DFT results

We ran DFT (r2SCAN) on calcite-type AlBO₃ (temperature: 300, grain: 20) and found that its lattice thermal conductivity in its best direction at 300 K by the Boltzmann equation in r2SCAN is 45.23 W/(m K), its mean lattice thermal conductivity with one isotope of each element at 300 K by the Boltzmann equation in r2SCAN is 44.97 W/(m K), its share of the heat-carrying phonons' scattering that is by four-phonon collisions at 300 K by the Boltzmann equation in r2SCAN is 3.3 %, its free path beyond which half of the heat is carried at 300 K by the Boltzmann equation in r2SCAN is 36.5 nm, its lattice thermal conductivity along a at 300 K by the Boltzmann equation in r2SCAN is 45.23 W/(m K) and its lattice thermal conductivity along b at 300 K by the Boltzmann equation in r2SCAN is 45.23 W/(m K).
When O8 Ti1 V6 [I4̄2m] (double counting: following, bands: r2scan, kelvin: 600, wavelength: 633) is calculated with r2SCAN+DMFT at 600 K with no U on the anions, paramagnetic, at long wavelengths, the long-wave refractive index by DMFT is 2.25.
When Mg1 N2 Si1 [P4₁2₁2] is calculated with r2SCAN+rVV10, the bulk modulus is 181 GPa. When Mg1 N2 Si1 (Pna21) is measured, the bulk modulus is 184 GPa (powder).
We ran DFT (r2SCAN) on As2 Ga1 K1 Se1 Si3 Zn1 [P3m1] and found that its energy of formation is -0.42 eV/atom.